Calculated properties

GGA-PBEsol run on BaSrFeBiO₆ (F4̄3m) (remark: not the ground state) finished: lattice constant a = 8.179 Å, density = 7.112 g/cm³, mean distance to the nearest neighbour = 2.108 Å, shortest distance from Sr to its first shell of neighbours = 2.897 Å, longest distance from Sr to its first shell of neighbours = 2.897 Å
LDA run on Cs₂ZrF₄Br₂ (P4/mmm), +1% uniaxial strain along [001] (remark: doubtful) finished: density of states at the Fermi level = 0.414 states/eV per atom
GGA-PBEsol run on sodium iridate (C2/m) finished: volume = 11.3 Å³ per atom
r²SCAN run on InGa₅P₆ (Cm) finished: volume = 21.1 Å³ per atom
PET-MAD-S 1.6 (machine-learned potential) run on SrBPF₁₀ (P6̄2m) finished: formation energy = -3.32 eV per atom
GGA-PBEsol run on Mg₃Cd₂ZnSe₆ (P1), Cm order with 50% unlike pairs finished: volume = 26.2 Å³ per atom
GGA-PBE run on LuScTa₂Se₈ (Cm), +3% biaxial strain in the (010) plane finished: longest distance from Se to its first shell of neighbours = 2.950 Å, strain normal to the (010) plane = -1.806 %
Tersoff (force field) run on high quartz (silicon(IV) oxide) finished: volume = 14.3 Å³ per atom; vs measured: volume 13.23 Å³/atom (diffraction)